Computed values

NbTa2AsP2(010) slab (Amm2), 19.9 Å film by vdW-DF3-opt1 -> DOS within ~0.2 eV of EF 0.309 states/eV per atom
Rb2InBiBr6 (R3), Sr substituting for Rb (site 1 of 2), 1 in 6 by LAK -> total spin moment per cell 1 Bohr magnetons, maximum atom-resolved spin moment 0.579 Bohr magnetons
ordered Ga0.8Al0.2As0.8Sb0.2 (R3m), neutral missing Ga atom (V_{Ga}) (site 1 of 4), 30-atom cell, from the pure elements by DFT-PBEsol -> E_f 2.6 eV
ordered Zr0.5Ti0.5As (P63mc) by PET-MAD-S 1.6 (machine-learned potential) -> K0 108 GPa
ordered In0.75Ga0.25Te0.125Se0.875, neutral missing In atom (V_{In}) (site 3 of 6) in a sheet, 32-atom cell by DFT-HSE06 -> computed widest band gap in the vicinity of the Fermi level 1.261 eV, computed highest occupied to lowest unoccupied eigenvalue gap 0.000 eV
Pb2SeTe (Pmn21), (100) surface, 6.8 Å film by TM (remark: doubtful: it includes the strain energy of another functional's geometry) -> surface energy γ 0.5 J/m²
HfNiAs2(001) slab (Pnma), 19.4 Å film by DFT (LDA) -> electron work function 5.0 eV
ordered Cd0.75Zn0.25S (P3m1), neutral missing Cd atom (V_{Cd}) (site 1 of 6), 48-atom cell, from the pure elements by MACE-MPA-0 (machine-learned potential) -> E_f 3.0 eV
Ni4Pt4Mn3 (Immm) by DFT-r2SCAN -> crystallographic density Dx 13.32 g/cm3, average distance from each atom to its closest neighbor 2.576 angstrom, a 2.757 angstrom, cell length b 3.513 angstrom, unit-cell edge length c 30.38 angstrom, mean interatomic distance between manganese and its 12 nearest neighbouring atoms 2.686 angstrom
La4H8BrCl3 (Pm) by rev-vdW-DF2 -> volume per atom 18 Å³/atom
Sc3Se (Cmcm) by DFT-HSE06 -> DOS within ~0.4 eV of EF 0.679 states/eV per atom
AlSc4Mg3(110) slab (P4/mmm), 7.4 Å film by DFT-PBEsol -> DOS within ~0.2 eV of EF 1.275 states/eV per atom
Zr3Hf2YN6 (P-1), neutral N self-interstitial (N_{i}), 36-atom cell by DFT-HSE06 -> DOS within ~0.4 eV of EF 0.217 states/eV per atom
In2Al (C2/c), (001) surface, 11.1 Å film by DFT-r2SCAN -> average distance from each atom to its closest neighbor 2.892 angstrom, z_max − z_min of the slab's atomic positions 9.529 angstrom, minimum distance between any two atoms 2.710 angstrom
AuPdMg3(010) slab (Cmcm), 7.9 Å film by r2SCAN+rVV10 (remark: doubtful) -> DOS within ~0.2 eV of EF 0.268 states/eV per atom
RhLaGeO(100) slab (P4/nmm), 8.2 Å film by DFT-r2SCAN -> surface energy γ 1.4 J/m²
Ir3MnLa2 (R-3m), Ru incorporated on the Ir sublattice (Ru_{Ir}), 1 in 12 by DFT-r2SCAN -> a 5.649 angstrom, unit-cell edge length c 12.43 angstrom, mean distance between the dopant and its 12 nearest neighbours 2.961 angstrom, per-atom volume change ΔV/V0 -0.061 %
TaTiO4(010) slab (P21/c), 9.4 Å film by HSE12s -> maximum atom-resolved spin moment 0.750 Bohr magnetons
NiPd5 (P4/mmm) by DFT-r2SCAN -> DOS within ~0.2 eV of EF 1.106 states/eV per atom, spin polarization near EF -63.41 %, maximum atom-resolved spin moment 1.095 Bohr magnetons
Zr2N2O(100) slab (I4/mmm), 10.0 Å film by DFT-PBEsol -> ionisation energy 4.7 eV
Sn2HfSiO8 (I-4m2), neutral missing Hf atom (V_{Hf}), 48-atom cell by DFT-PBEsol -> total spin moment per cell 4 Bohr magnetons, maximum atom-resolved spin moment 0.380 Bohr magnetons
InCuPdHf (F-43m) by rev-vdW-DF2 -> DOS within ~0.4 eV of EF 0.395 states/eV per atom
ZnMg2O3 (Cmmm), neutral missing Mg atom (V_{Mg}) (site 3 of 3), 48-atom cell by DD-RSH-CAM (remark: doubtful) -> computed widest band gap in the vicinity of the Fermi level 4.099 eV, total spin moment per cell 2 Bohr magnetons
AlCo3Ti2 (Cmmm), Mo incorporated on the Ti sublattice (Mo_{Ti}), 1 in 8 by DFT-r2SCAN -> DOS within ~0.4 eV of EF 0.380 states/eV per atom, spin polarization near EF 80.01 %, total spin moment per cell 10.03 Bohr magnetons, maximum atom-resolved spin moment 1.300 Bohr magnetons
melilite-type Y2Be2SiO7 by DFT-r2SCAN -> volume per atom 11 Å³/atom; vs observed: volume 10.50 Å³/atom (diffraction)
NiFeB2 (P21/m) by DFT-PBEsol -> a 3.928 angstrom, cell length b 3.015 angstrom, unit-cell edge length c 5.229 angstrom, crystallographic density Dx 7.304 g/cm3, average distance from each atom to its closest neighbor 1.948 angstrom, β angle of the conventional unit cell 91.46 degrees
ordered Ga0.5Al0.5As0.5Sb0.5 (Cm) by DFT-r2SCAN -> minimum distance between any two atoms 2.571 angstrom
RuWTa4, slab cut parallel to the (110) plane, about 9 Å thick by HSE12s -> computed band gap 0.0 eV
Cr2MnGeTe6 (R3), Pb incorporated on the Cr sublattice (Pb_{Cr}) (site 1 of 2), 1 in 6 by DFT-r2SCAN -> DOS within ~0.4 eV of EF 0.351 states/eV per atom, spin polarization near EF 50.47 %, total spin moment per cell 23.91 Bohr magnetons, maximum atom-resolved spin moment 3.743 Bohr magnetons
ordered W0.5Mo0.5SiC2 (P3m1) by r2SCAN+SOC (remark: doubtful: it includes the strain energy of another functional's geometry) -> formation energy from the elements 0.1 eV atom⁻¹
Zn3Cu2Au3(10-10) slab (P-62m), 6.0 Å film by DFT-HSE06 -> electron work function 4.4 eV
Ni8PtPdCo2 (C2/m) by DFT-HSE06 (remark: doubtful) -> volume per atom 12 Å³/atom